Computed values

Task: estimate the r²SCAN result for Al2BCo2La in No. 123.
Answer: D(E_F) 0.42 per eV per atom

Q: What does r²SCAN give for Mo3Nb4V in No. 47?
A: The elastic shear modulus is 69.9 GPa, the Young's modulus is 187 GPa, the Poisson's ratio is 0.34, the density ρ is 8.91 g/cm^3, the bulk modulus (K) is 196 GPa and the universal anisotropy is 0.62.

Task: estimate the r²SCAN result for Mg2Pd5As in Pbam.
Answer: As NQCC (absolute value) 43.3 MHz and highest ν_NQR(As) 21.7 MHz

Task: estimate the r2SCAN+rVV10 result for C17H16OS in No. 2.
Answer: splitting of the top two valence bands 0.03 eV

Task: estimate the r2SCAN+rVV10 result for AsP in C2/m.
Answer: resistivity × MFP, worst axis 390 ×10⁻¹⁶ Ω m²

Q: What does HSE06 give for Bi2O5Te in No. 14?
A: The calculated band gap is 3.13 eV.
In experiments on Bi2O5Te (Aem2), the band gap is 3.21 eV.

Q: What does HSE06 give for As2BaPt in No. 8?
A: The calculated band gap including spin-orbit coupling is 0.00 eV.

Task: estimate the r²SCAN result for PdPtY3 in No. 2.
Answer: resistivity × MFP, worst axis 25.3 ×10⁻¹⁶ Ω m²

Q: What does r²SCAN give for Ca4Mg3Zn2 in No. 12?
A: The L* is 89, the CIELAB a* (+ red, − green) is -1, the yellowness (b*) is 5 and the colour coordinate C* (CIELAB) is 5.

Task: estimate the r²SCAN result for Ni4PdPt3 in No. 99.
Answer: zz component of the Pd electric-field-gradient tensor in its principal axis system 0.72 ×10²¹ V/m², EFG asymmetry (Pd) 0.00, Pd NQCC (absolute value) 11.5 MHz and highest ν_NQR(Pd) 3.45 MHz

Q: What does r²SCAN give for Cu2Sc2Zn3 in No. 12?
A: The D(E_F) is 0.54 per eV per atom.

Task: estimate the r2SCAN+U+rVV10 result for Br7Cs3Mn2 in No. 139.
Answer: maximum spin moment within an atomic sphere 4.52 μ_B

Task: estimate the r2SCAN+rVV10 result for C18H8BrClF2O3 in No. 2.
Answer: hole effective mass at 2° from the a axis 6.0 m_0 and effective hole mass at 8 degrees from the direction perpendicular to the a–c plane 37 m_0

Q: What does r2SCAN+U give for CrMoO6Y in No. 163?
A: The energy above the convex hull is 47 meV atom⁻¹ and the density ρ is 5.08 g/cm^3.

Q: What does r²SCAN give for CoIn5Pr in No. 123?
A: The mean atoms-in-molecules (AIM) basin volume for Pr is 21.6 Å3, the mean atoms-in-molecules (AIM) basin volume for Co is 16.1 Å3 and the mean atoms-in-molecules (AIM) basin volume for In is 24.6 Å3.

Q: What does r²SCAN give for In2La3Mg in No. 164?
A: The nearest-neighbour bond length d(La–In) is 3.34 angstrom and the nearest-neighbour bond length d(La–Mg) is 3.43 angstrom.